Calculated properties

* SrZn5Bi4 [P-3m1]: DFT (r2SCAN) density of states within about 0.2 eV of the Fermi level 0.227 states/eV per atom
* CoSe [I4/m]: DFT (r2SCAN) density 7.202 g/cm³, mean distance to the nearest neighbour 2.324 Å, lattice constant a 8.653 Å, lattice constant c 3.397 Å, mean distance from the Se site to its 5 nearest neighbours 2.375 Å [measured: CoSe (phase not stated): density = 7.65 g/cm³ (hexagonal)]
* trigonal MgHg3Se2Te2 [P3m1, trigonal]: PET-OMat-S (machine-learned potential) (remark: without LO-TO splitting) top optical phonon 250 cm⁻¹
* paraelectric LiNbO3: r²SCANh calculated smallest direct gap 3.899 eV [measured: LiNbO3 (R3c): smallest direct gap = 4.3 eV (single crystal, 298 K, direct transition)]
* monoclinic CoAgRu6 [P2/m, monoclinic]: WC net moment 0.2 μB per atom
* V2MoSe6 [P-6m2]: MS-B86bl largest spin moment on one atom 1.094 μB
* tetragonal HgCdSeTe [P-4m2, tetragonal]: r²SCAN0 calculated band gap 1.3 eV
* IrCu2Al4 [Cmmm]: hybrid DFT (HSE06) (remark: without LO-TO splitting) top optical phonon 386 cm⁻¹
* monoclinic Zr4Ir4Si3Ge [Pm, monoclinic]: HISS calculated band gap 0.0 eV
* In2GaS [Cmcm], -2% biaxial strain in the (010) plane: DFT (r2SCAN) density of states within about 0.2 eV of the Fermi level 0.325 states/eV per atom, mean in-plane stress, positive in tension -1.834 GPa
* orthorhombic LaFe3Sn6 [Pmmn, orthorhombic]: DFT-PBE energy of formation -0.2 eV per atom
* cubic V2CrFe [Fm-3m, cubic], +3% shear strain between [110] and [001]: DFT (r2SCAN) density of states within about 0.2 eV of the Fermi level 0.325 states/eV per atom, mean Fermi velocity 3.375 10⁵ m/s, energy relative to the unstrained cell 2.817 meV/atom, shear stress 2.550 GPa
* tetragonal Pt3In [I4/mmm, tetragonal]: DFT (r2SCAN) density of states within about 0.2 eV of the Fermi level 0.832 states/eV per atom, mean Fermi velocity 3.631 10⁵ m/s
* Ti3MoAl2 [Cmmm]: DFT-PBEsol lowest optical phonon at the zone centre (negative if imaginary) 119.8 cm⁻¹
* tetragonal Zr4Ti4ZnAg3 [I4mm, tetragonal]: SevenNet-l3i5 (machine-learned potential) shear modulus (Hill average) 26.42 GPa, Young's modulus (Hill average) 73.18 GPa, elastic constant C11 138.1 GPa, elastic constant C12 70.80 GPa, elastic constant C13 99.01 GPa, elastic constant C33 155.3 GPa
* TaW3Cu2 [Cmmm], -3% uniaxial strain along [010]: hybrid DFT (HSE06) density of states within about 0.2 eV of the Fermi level 0.525 states/eV per atom, energy relative to the unstrained cell 10.07 meV/atom, uniaxial stress, positive in tension -7.728 GPa
* cubic ThRhAs [F-43m, cubic]: DFT (r2SCAN) calculated band gap 0.9 eV
* rhombohedral In4Sn3 [R-3m, rhombohedral]: PET-OMat-S (machine-learned potential) (remark: doubtful: it relaxed to a cell whose proportions differ from the given one's by over 8%) volume 29 Å³ per atom
* tetragonal Nb3S2 [I4/mmm, tetragonal]: hybrid DFT (HSE06) calculated band gap 0.0 eV
* wurtzite-derived Zn2PN3, +2.4% uniaxial strain along [100], other dimensions held: DFT (r2SCAN) hole mass (harmonic mean over directions) 0.860 m_e, energy relative to the unstrained cell 6.166 meV/atom, uniaxial stress, positive in tension 8.018 GPa
* tetragonal Rb2Cu2TiS4 [P4_2/mcm, tetragonal], +0.5% biaxial strain in the (001) plane: DFT (r2SCAN) lattice constant a 5.620 Å, lattice constant c 13.24 Å, density 3.766 g/cm³, mean distance to the nearest neighbour 2.561 Å, shortest distance from Ti to its first shell of neighbours 2.276 Å, longest distance from Ti to its first shell of neighbours 2.276 Å [measured: unstrained Rb2Cu2TiS4 (P42/mcm): a = 5.605, c = 13.154 Å (153 K, diffraction)]
* monoclinic C6Cl4O6Ru2 [C2/m, monoclinic], at 2 GPa: rVV10 (remark: doubtful) mean electron mass 2.36 electron masses
* YInHf2O7 [Imma], on the lattice of YInIr2O7: hybrid DFT (HSE06) calculated smallest direct gap 3.025 eV
* trigonal VNi4Si5 [P3m1, trigonal], on the lattice of VPt4Si5: hybrid DFT (HSE06) density of states within about 0.2 eV of the Fermi level 0.342 states/eV per atom